DFT results

PET-OMAD-S (machine-learned potential) run on ordered Ba0.5Sr0.5TiO3 (P4mm) finished: volume per atom = 12.2 Å³/atom
HSE06 run on PdTa3 (Cmmm) finished: volume per atom = 17.1 Å³/atom
r2SCAN run on Ir7Ti (Fm-3m) finished: volume per atom = 14.3 Å³/atom
r2SCAN run on Fe3MoB4 (Cc) finished: volume per atom = 8.9 Å³/atom
MACE-MPA-0+D3(BJ) (machine-learned potential) run on KH2OCl (Pmma) finished: volume per atom = 18.3 Å³/atom
rVV10 run on CTe2 (Cmce) finished: volume per atom = 33.1 Å³/atom
PBEsol run on Bi2Au8Sb (C2/m) finished: volume per atom = 20.6 Å³/atom
r2SCAN run on ZnHg2Cd3Te6 (P3m1), +0.8% biaxial strain in the (0001) plane finished: volume per atom = 34.6 Å³/atom
r2SCAN run on V2NiRu7Si6 (Fmm2), -0.75% biaxial strain in the (001) plane finished: volume per atom = 12.4 Å³/atom
r2SCAN run on YLu2Sc3Pd6 (Immm), -0.5% uniaxial strain along [001] finished: volume per atom = 19.2 Å³/atom
EAM (force field) run on MoWCoAl6 (P2) finished: volume per atom = 16.6 Å³/atom
r²SCAN+SOC run on Zr3MoC4 (I4/mmm) finished: volume per atom = 12.3 Å³/atom
r2SCAN run on Cs3InF4 (R3m) finished: volume per atom = 26.5 Å³/atom
PBEsol run on Nb3HfO8 (R-3m) finished: volume per atom = 10.2 Å³/atom
MACE-MPA-0 (machine-learned potential) run on SnGa2ZnO6 (R3) finished: volume per atom = 10.9 Å³/atom
r2SCAN run on TiCuB (Cmcm) finished: volume per atom = 10.8 Å³/atom
CHGNet 0.3.0 (machine-learned potential) run on barium chromate(VI) (BaCrO4) (I4_1/a), at 5 GPa finished: volume per atom = 15.2 Å³/atom [expt.: BaCrO4 (Pnma) at ambient pressure: volume = 15.38 Å³/atom (diffraction)]
PBEsol run on PdK2O2 (Cmc2_1) finished: volume per atom = 16.3 Å³/atom
rVV10 run on C2H2N2S2 (Pbca), at 4.5 GPa finished: volume per atom = 11.6 Å³/atom [expt.: C2H2N2S2 (Pbca) at ambient pressure: volume = 14.53 Å³/atom (296 K, diffraction)]
PBEsol run on TiAsO4F (C2/m) finished: volume per atom = 13.8 Å³/atom
PET-OMat-S (machine-learned potential) run on ordered Mg0.5Zn0.5S0.5Se0.5 (P2/m), at 6 GPa finished: volume per atom = 17.4 Å³/atom
PBEsol run on Ga2GeO5 (Pnnm) finished: volume per atom = 12.4 Å³/atom
PET-OMat-S (machine-learned potential) run on CuY2Ge6 (Amm2), -1% uniaxial strain along [010] finished: volume per atom = 19.7 Å³/atom
PBEsol run on AgCuGeS3 (Cm), -0.75% biaxial strain in the (001) plane finished: volume per atom = 19.6 Å³/atom